| Formula | Space group | Case | expt. | Functional | Remark | Result |
|---|---|---|---|---|---|---|
| RuRh$_3$Co$_2$ | C2/m, #12 | (001) in-plane biaxial strain of -1.2% | - | PBEsol | - | density of electronic states g(E) within roughly 0.2 eV on either side of the Fermi level 1.453 states/eV per atom; degree of spin polarisation around E$_F$ 5.66 %; largest atomic spin magnetic moment 0.991 μB; avg. in-plane stress (+ = tension) -7.766 GPa |
| ordered In$_{0.75}$Ga$_{0.25}$N | Pm, #6 | +2% equibiaxial strain in (010), other strain components zero | - | GFN1-xTB (tight binding) | - | E(ε) − E(0) 7.437 meV/atom; avg. in-plane stress (+ = tension) 3.544 GPa |
| B1 AgCl | - | input structure in space group P21/m | electronic permittivity = 4 (square of refractive index), refractive index = 2.071 (at 589.3 nm) | PBEsol | - | relative permittivity ε$_r$ (electronic contribution, averaged over directions) 5.472; polarization-averaged long-wavelength refractive index 2.339; extraordinary minus ordinary refractive index 0.000 |
| Ba$_2$VSbO$_6$ | P4/mmm, #123 | - | - | LDA | - | total magnetic moment per atom 0.13 μB/atom |
| ZnS | P6$_3$mc, #186 | input structure in space group P63mc | ZnS (sphalerite, F-43m): band gap = 3.7 eV (0 K) | r2SCAN+D3(BJ) | - | theoretical smallest direct gap 2.804 eV |
| MgB$_2$ZrO$_6$ | R-3, #148 | - | - | PBEsol | - | unit-cell parameter a 4.756 Å; unit cell dimension c 15.09 Å; theoretical density 3.928 g/cc; ⟨d$_{NN}$⟩ 1.529 Å; min. Zr–1NN distance 2.105 Å; d$_{max}$ from Zr to its first coordination shell 2.105 Å |
| Cs$_2$PtC$_2$ | P-3m1, #164 | - | - | GW (G0W0 from PBEsol) | - | theoretical electronic band gap 1.76 eV |
| La$_2$CoSnO$_6$ | P4/mmm, #123 | - | - | PET-OMat-S (machine-learned potential) | - | lowest optical-branch frequency at the BZ center (negative for an imaginary mode) -99.04 cm-1 |
| ScBiMn2O6 | R3 | +2.4% uniaxial strain along [0001] | - | MACE-MPA-0 (machine-learned potential) | - | E(ε) − E(0) 3.073 meV/atom; uniaxial stress (tension positive) 3.286 GPa |
| beta-Co | - | - | C12 = 160 GPa (298 K), C44 = 92 GPa (298 K), Poisson's ratio = 0.337 (β (fcc), 298 K); Co (P63/mmc): longitudinal speed of sound = 5.73 km/s (298 K), transverse speed of sound = 3.1 km/s (293 K); Co (cubic close-packed (fcc), nanocrystalline, Fm-3m): ordered moment = 1.8 μB (film, 21.6 nm, for Co, 300 K, SQUID magnetometry) | RPBE | - | single-crystal elastic constant C12 153.9 GPa; single-crystal elastic constant C44 131.9 GPa; largest atomic spin magnetic moment 1.801 μB; Poisson's ratio ν$_H$ in the Hill approximation 0.290; polycrystalline longitudinal elastic wave velocity v$_l$ 6.022 km/s; S-wave velocity of the polycrystalline material 3.275 km/s |
| YAlN$_2$ | P3m1, #156 | - | - | PET-OMat-S (machine-learned potential) | - | average volume per atom 14.4 A^3/atom |
| Cu$_2$NiSn | Amm2, #38 | [010] axis strained uniaxially by -1.2% | - | PBEsol | - | density of electronic states g(E) within roughly 0.2 eV on either side of the Fermi level 0.441 states/eV per atom; E(ε) − E(0) 0.817 meV/atom; uniaxial stress (tension positive) -1.576 GPa |
| MgGeO$_3$ | Cm, #8 | - | MgGeO3 (phase not stated): formation enthalpy = -1208.3 kJ/mol (298 K) | PBE | - | formation energy from the elements -1.94 eV/atom |
| LiAgCl2 | R-3m | -3% uniaxial strain along [0001] | - | PBE | - | theoretical smallest direct gap 2.901 eV |
| B31 NiSi | - | - | formation enthalpy = -85.9 kJ/mol | PBEsol | - | formation energy from the elements -0.59 eV/atom |
| MoSSe | P-6m2 | at 1 GPa | MoSSe (P3m1): optical gap = 1.78 eV (film, 1 layer, 0 K, photoluminescence of the neutral exciton) | PBE+D3(BJ) | - | theoretical electronic band gap 0.64 eV |
| Ti2NbN3 | Immm | -0.75% uniaxial strain along [100] | - | PET-OMat-S (machine-learned potential) | - | average volume per atom 10.1 A^3/atom |
| Yb2SO | P4/mmm | - | - | MACE-MPA-0+D3(BJ) (machine-learned potential) | without LO-TO splitting | highest phonon wavenumber at q = 0 (without LO–TO splitting) 321 cm-1 |
| SrMnCoAs2 | I-4m2 | - | - | MACE-MPA-0 (machine-learned potential) | - | average volume per atom 18.9 A^3/atom |
| AlInO$_3$ | R-3, #148 | - | - | PBEsol | - | hole eff. mass (directional harmonic avg.) 2.026 m_e; VRH shear modulus G 91.16 GPa; polycrystalline Young's modulus (Hill) 237.2 GPa; single-crystal elastic constant C11 352.4 GPa; single-crystal elastic constant C12 152.4 GPa |
| TaWO$_5$ | Amm2, #38 | - | - | r2SCAN | doubtful: it includes the strain energy of another functional's geometry | formation energy from the elements -2.60 eV/atom |
| VWO$_5$ | I4mm, #107 | - | - | r2SCAN | - | average volume per atom 16.4 A^3/atom |
| GaS | R3m, #160 | - | GaS (P63/mmc): formation enthalpy = -194.1 kJ/mol (298 K) | PET-MAD-S 1.6 (machine-learned potential) | doubtful: it includes the strain energy of another functional's geometry | formation energy from the elements -0.80 eV/atom |
| ordered Sr$_{0.5}$Ca$_{0.5}$CuO$_2$ | I4/mmm, #139 | (001) in-plane biaxial strain of +0.5% | - | PBE | - | average volume per atom 12.9 A^3/atom |